Calculated properties

At the r2SCAN+D3(BJ) level, selenium (space group C222_1, no. 20) (-1% uniaxial strain parallel to [010]) (remark: doubtful: it relaxed to a cell whose proportions differ from the given one's by over 8%) shows a volume per atom of 29 Å^3/atom. In the lab, unstrained Se (P21/c) shows a volume of 29.25 Å³/atom (150 K, diffraction).
At the SevenNet-l3i5 (machine-learned potential) level, Fe5Ni6Pt (space group Immm, no. 71) shows a volume per atom of 12 Å^3/atom.
At the r²SCAN level, Al3Cu6NbTi2 (space group P4/mmm, no. 123) (-1% equibiaxial strain in (001)) (remark: doubtful) shows a volume per atom of 14 Å^3/atom.
At the PBEsol level, Hf3OPb (space group Cmcm, no. 63) shows a volume per atom of 18 Å^3/atom.
According to LDA, Co3CuO (space group Pm-3m, no. 221) has a volume per atom of 10 Å^3/atom.
At the PBEsol level, Al5N3P2 (space group I4/mmm, no. 139) shows a volume per atom of 12 Å^3/atom.
At the PBEsol level, O6PdY2Zn (space group R-3, no. 148) shows a volume per atom of 12 Å^3/atom.
According to PET-OMat-S (machine-learned potential), AlC2Hf4Ru (space group P-6m2, no. 187) has a volume per atom of 16 Å^3/atom.
At the PBEsol level, Mg2GdCu (space group I4/mmm) shows a volume per atom of 20 Å^3/atom.
According to HSE06, Ag2InSbSe4 (space group Fmm2, no. 42) has a volume per atom of 28 Å^3/atom.
According to LDA, B6MgTa2 (space group P6/mmm, no. 191) has a volume per atom of 9 Å^3/atom.
According to PBEsol, InPtU (space group P-62m, no. 189) has a volume per atom of 21 Å^3/atom.